Task: estimate the GW (G0W0@PBEsol) result for orthorhombic HfSn2GeO8 in Cmm2.
Answer: calculated band gap 3.53 eV

Q: What does DFT-PBE give for hexagonal AuCo2Sn in P-6m2 (ferromagnetically ordered)?
A: The calculated band gap is 0.00 eV.

Task: estimate the rev-vdW-DF2 result for rhombohedral ScSbTe3 in R3m.
Answer: calculated band gap 0.19 eV

Task: estimate the HSE06@PBE result for hexagonal LuGaO3 in P63/mmc.
Answer: calculated band gap 4.02 eV

Measurements on TiO2 (Pbcn) find a band gap of 3.18 eV (powder, nanostructure, valence-loss EELS and UV-VIS diffuse reflectance).
Q: What does GLLB-SC give for alpha-PbO2-type titania?
A: The calculated band gap is 4.66 eV.

Q: What does HSE06@PBE give for monoclinic ordered Ge0.25Si0.75O2 in C2?
A: The calculated band gap is 6.93 eV.

Experimentally, unstrained CuTaN2 (delafossite, R-3m) has a band gap of 1.5 eV (powder, diffuse reflectance).
Task: estimate the RPBE+U result for delafossite copper tantalum nitride in R-3m (under biaxial strain of -1.6% in the (10-10) plane).
Answer: calculated band gap 0.78 eV

Task: estimate the TASK result for monoclinic ordered Al0.75Ga0.25P in Cm (+1.2% strain applied along the [010] axis).
Answer: calculated band gap 2.49 eV

Q: What does DFT (r2SCAN) give for a sheet of SnGeBi4Se8 (remark: doubtful: the gap is so narrow that the bands may be crossed or inverted)?
A: The calculated band gap is 0.11 eV.

When MgTiO3 (geikielite, R-3) is measured, the band gap is 3.7 eV.
Task: estimate the HSEsol result for LiNbO3-type MgTiO3 in R3c.
Answer: calculated band gap 4.99 eV

Experimentally, LiCuS (phase not stated) has an optical gap of 2.0 eV (assuming indirect transition, sputtered film, optical transmission and reflection).
Task: estimate the hybrid DFT (HSE06) result for cubic LiCuS in F-43m (at 8 gigapascals).
Answer: calculated band gap 2.72 eV

Measurements on Ga2O3 (R-3c) find a band gap of 5.1 eV (α, corundum).
Q: What does PBEsol+D3 give for corundum-type gallium(III) oxide?
A: The calculated band gap is 2.70 eV.